First-principles data

PBE+D3(BJ) run on gold copper oxide (AuCu3O8) (Amm2) finished: volume per atom = 11 Å3/atom
PET-OMAD-S+D3(BJ) (machine-learned potential) run on tin disulfide (SnS2) (Fd-3m) finished: volume per atom = 22 Å3/atom
GGA-PBEsol run on intermetallic NiW (P4/mmm) finished: bulk modulus B = 285 GPa
GGA-PBEsol run on chromium disilicide (CrSi2) (I4/mmm) finished: bulk modulus B = 210 GPa; vs observed: CrSi2 (P6222): bulk modulus 172 GPa (single crystal)